{"compound": "Ta3In", "space_group": "P4/mmm, tetragonal", "system": "biaxial ε_∥ = -1.2%, (100) plane", "method": "r²SCAN", "remark": "without LO-TO splitting", "highest zone-center phonon frequency [cm⁻¹]": 187}
{"compound": "K2Al2P2S", "space_group": "C2/m, monoclinic", "method": "PET-OMat-S (machine-learned potential)", "remark": "without LO-TO splitting", "highest zone-center phonon frequency [cm⁻¹]": 429}
{"compound": "InSbO2", "space_group": "R-3m, rhombohedral", "method": "DFT-LDA", "remark": "without LO-TO splitting", "highest zone-center phonon frequency [cm⁻¹]": 522}
{"compound": "TiWVC3", "space_group": "P3m1, trigonal", "system": "biaxial ε_∥ = -1%, (10-10) plane", "method": "PET-OMAD-S (machine-learned potential)", "remark": "without LO-TO splitting", "highest zone-center phonon frequency [cm⁻¹]": 697}
{"compound": "Sn2ZrS4Te2", "space_group": "P3m1, trigonal", "method": "r2SCAN+rVV10", "remark": "without LO-TO splitting", "highest zone-center phonon frequency [cm⁻¹]": 329}
{"compound": "SrIr2As2", "space_group": "I4/mmm, tetragonal", "method": "rev-vdW-DF2", "remark": "without LO-TO splitting", "highest zone-center phonon frequency [cm⁻¹]": 258}
{"compound": "ordered Hg0.6Zn0.4Te", "space_group": "I-4m2, tetragonal", "system": "uniaxial [001] strain of +2.4%", "method": "GGA-PBEsol", "remark": "without LO-TO splitting", "highest zone-center phonon frequency [cm⁻¹]": 180}
{"compound": "ZrTa2GaC2", "space_group": "P63mc, hexagonal", "method": "MACE-MPA-0 (machine-learned potential)", "remark": "without LO-TO splitting", "highest zone-center phonon frequency [cm⁻¹]": 575}
{"compound": "Nb4Mn", "space_group": "I4/m, tetragonal", "system": "biaxial ε_∥ = +1%, (001) plane", "method": "HSE", "remark": "without LO-TO splitting", "highest zone-center phonon frequency [cm⁻¹]": 247}
{"compound": "Ca3Cu2Zn2P4", "space_group": "P-3m1, trigonal", "method": "PET-MAD-S 1.6 (machine-learned potential)", "remark": "without LO-TO splitting", "highest zone-center phonon frequency [cm⁻¹]": 308}
{"compound": "BaO2", "space_group": "Cmcm, orthorhombic", "system": "uniaxial [010] strain of -1.2%", "method": "GGA-PBEsol", "remark": "without LO-TO splitting", "highest zone-center phonon frequency [cm⁻¹]": 892, "measured": "unstrained BaO2 (I4/mmm): highest zone-centre phonon 843 cm⁻¹ (powder, Raman)"}
{"compound": "ZrTi2N", "space_group": "Cmmm", "method": "DFT-LDA", "remark": "without LO-TO splitting", "highest zone-center phonon frequency [cm⁻¹]": 667}
{"compound": "ZrSn2", "space_group": "I4/mcm, tetragonal", "system": "cell parameters taken from NbSn2", "method": "PET-MAD-S 1.6 (machine-learned potential)", "remark": "without LO-TO splitting", "highest zone-center phonon frequency [cm⁻¹]": 276}
{"compound": "MgZn3Se4", "space_group": "P-43m", "system": "on the lattice of MgZn3S4", "method": "r²SCAN", "remark": "without LO-TO splitting", "highest zone-center phonon frequency [cm⁻¹]": 375}
{"compound": "Al3P2As", "space_group": "P3m1, trigonal", "method": "r²SCAN", "remark": "without LO-TO splitting", "highest zone-center phonon frequency [cm⁻¹]": 444}
{"compound": "Cu3Au-type HfPt3", "system": "biaxial ε_∥ = -0.75%, (001) plane", "method": "GGA-PBEsol", "remark": "without LO-TO splitting", "highest zone-center phonon frequency [cm⁻¹]": 173}
{"compound": "ordered In0.25Ga0.5Al0.25As", "space_group": "P3m1, trigonal", "method": "GGA-PBEsol", "remark": "without LO-TO splitting", "highest zone-center phonon frequency [cm⁻¹]": 361}
{"compound": "Cd3Hg3Se2S4", "space_group": "Cm, monoclinic", "method": "r²SCAN", "remark": "without LO-TO splitting", "highest zone-center phonon frequency [cm⁻¹]": 280}
{"compound": "GaAsO4", "space_group": "I-4, tetragonal", "method": "PET-OMAD-S (machine-learned potential)", "remark": "without LO-TO splitting", "highest zone-center phonon frequency [cm⁻¹]": 866}
{"compound": "Cs2ThBr2I4", "space_group": "C2/m, monoclinic", "method": "GGA-PBEsol", "remark": "without LO-TO splitting", "highest zone-center phonon frequency [cm⁻¹]": 191}
{"compound": "ordered InP0.8Sb0.2", "space_group": "Imm2, orthorhombic", "method": "PET-MAD-S 1.6 (machine-learned potential)", "remark": "without LO-TO splitting", "highest zone-center phonon frequency [cm⁻¹]": 328}
{"compound": "CsLiMnTe2", "space_group": "I-4m2, tetragonal", "system": "biaxial ε_∥ = +0.8%, (001) plane", "method": "r²SCAN", "remark": "not the ground state; without LO-TO splitting", "highest zone-center phonon frequency [cm⁻¹]": 307}
{"compound": "Ba2Al", "space_group": "I4/mmm, tetragonal", "method": "r²SCAN", "remark": "without LO-TO splitting", "highest zone-center phonon frequency [cm⁻¹]": 168}
{"compound": "CaMg2Ag2", "space_group": "I4/mmm, tetragonal", "system": "biaxial ε_∥ = +2%, (100) plane", "method": "vdW-DF2", "remark": "without LO-TO splitting", "highest zone-center phonon frequency [cm⁻¹]": 254}